Benchmark for LiNbO3-type LiOsO3 (R3c)

### Lattice constant c
| source | value | notes |
|---|---|---|
| DFT-PBEsol | 13.25 Å | calculated |
| lab | 13.239 Å | 10 K, neutron powder diffraction |

### Lattice constant a
| source | value | notes |
|---|---|---|
| DFT-PBEsol | 5.045 Å | calculated |
| lab | 5.046 Å | 10 K, neutron powder diffraction |